Compound	Symmetry	System	measured	Theory	Remark	Result
monoclinic In1 N3 W1	P2_1/m, no. 11	-	-	MS0	-	calculated bandgap energy 1.33 eV
CoCu5	P4/mmm	+2.25% uniaxial strain along [001], other dimensions held	-	GGA-PBEsol	without LO-TO splitting	ω_max(Γ) 253 1/cm
trigonal C1 Ge4 Sn3	P3m1, no. 156	-	-	r²SCAN	without LO-TO splitting	ω_max(Γ) 571 1/cm
HfTiSi	P4/nmm	+1.6% uniaxial strain along [110]	-	PBEsol+DMFT	-	calculated bandgap energy 0.00 eV
orthorhombic ruthenium diboride (RuB2)	Pmmn, no. 59	-1% biaxial strain parallel to (100)	-	r²SCAN	-	lowest optical-branch frequency at the BZ center (negative for an imaginary mode) 138.1 1/cm
BaLa3Pd	Pm-3m	on the lattice of BaSr3Pd	-	TPSS	-	DOS near E_F (about ±0.2 eV) 2.389 states/eV per atom
CrB-type YGe	Cmcm, no. 63	uniaxially strained by -3.6% along [100], zero transverse strain	-	PET-OMat-S (machine-learned potential)	-	lowest optical-branch frequency at the BZ center (negative for an imaginary mode) 102.4 1/cm
L12 triiron aluminide	Pm-3m, no. 221	-	Fe3Al (Fm-3m): saturation moment per atom 1.3 μB	r2SCAN+rVV10	-	total magnetic moment per atom 1.79 μB per atom
LiO8	C2	-	-	PET-OMAD-S (machine-learned potential)	-	atomic volume 10.7 Å³/atom
cubic In1 Pd1 Zr6	Pm-3, no. 200	-	-	GGA-PBEsol	-	lowest optical-branch frequency at the BZ center (negative for an imaginary mode) 100.5 1/cm; electron-phonon mass enhancement parameter λ 0.777; 300 K electron mean free path 2.164 nm
Al2BP3	P3m1	+3% uniaxial strain along [0001]	-	rSCAN	-	strain energy 10.69 meV atom⁻¹; uniaxial stress σ (positive in tension) 6.526 GPa
monoclinic Cl4 Hg1 In2 Pb1	C2/m, no. 12	-	-	SOGGA	-	CBM effective mass 0.35 m_0
CuBS2	I-42d	+4.5% uniaxial strain along [001], other dimensions held	unstrained CuBS2 (I-42d): band gap 3.61 eV (powder, UV-Vis diffuse reflectance)	DD-RSH-CAM	-	calculated minimum vertical band gap 3.421 eV
1T-niobium ditelluride	-	uniaxially strained by +2.25% along [11-20]	unstrained NbTe2 (C2/m): volume 26.20 Å³/atom (diffraction)	vdW-DF2	-	atomic volume 31.7 Å³/atom
rhombohedral As4 Ga3 In1	R3m, no. 160	-	-	CAM-B3LYP	-	atomic volume 24.2 Å³/atom
monoclinic Al1 Li1 O8 Se2	C2/m, no. 12	-	-	SevenNet-0 (machine-learned potential)	-	atomic volume 12.5 Å³/atom